formula	space group	case	theory	remark	result	observed
Pt2AuZn3	P4/mmm	at 1.5 GPa	PBEsol	without LO-TO splitting	highest zone-center phonon 217 cm⁻¹	-
LaNiZnGa2	I-4m2	-	OFR2	-	formation energy -0.53 eV per atom	-
Zr2ScAg	Pmm2, no. 25	-	HSE06	doubtful: it includes the strain energy of another functional's geometry	formation energy -0.07 eV per atom	-
AlGaAsN	P3m1, no. 156	-	PBEsol	-	elastic constant C13 58.58 GPa; elastic constant C33 221.2 GPa; elastic constant C44 40.24 GPa; Poisson's ratio (Hill average) 0.335; Vickers hardness (empirical estimate) 5.368 GPa; longitudinal speed of sound in a polycrystal 5.540 km/s	-
Rb5CsCl2Br4	C2/m, no. 12	-	r2SCAN	-	formation energy -2.13 eV per atom	-
CuGeAs2	I-42d, no. 122	-	HSE06	-	density of states within about 0.4 eV of the Fermi level 0.382 states/eV per atom	-
Zr4CoPd	P4/mmm	-	MACE-MPA-0 (machine-learned potential)	without LO-TO splitting	highest zone-center phonon 210 cm⁻¹	-
PbSn3S3Se	Pmmm, no. 47	-	r2SCAN	-	density 5.979 g/cm³; mean distance to the nearest neighbour 2.920 Å; lattice constant a 4.163 Å; lattice constant b 5.917 Å; lattice constant c 8.328 Å; mean distance from Pb to its 6 nearest neighbours 2.973 Å	-
SnZr2S2Se4	P3m1, no. 156	ε_[11-20] = +2.4%, uniaxial	HSE06+D3(BJ)	-	computed band gap 0.83 eV	-
ZnGeAs2	R3m, no. 160	-	vdW-DF-cx	-	density of states within about 0.2 eV of the Fermi level 0.153 states/eV per atom; mean Fermi velocity 4.430 10⁵ m/s	-
Pt5Ti3	P4/mmm, no. 123	-	EAM (force field)	-	volume 16.2 Å³ per atom	Pt5Ti3 (Ibam): volume = 15.21 Å³/atom (diffraction)
ZnSiSO2	Pmc21, no. 26	at 4 GPa	rVV10	without LO-TO splitting	highest zone-center phonon 747 cm⁻¹	-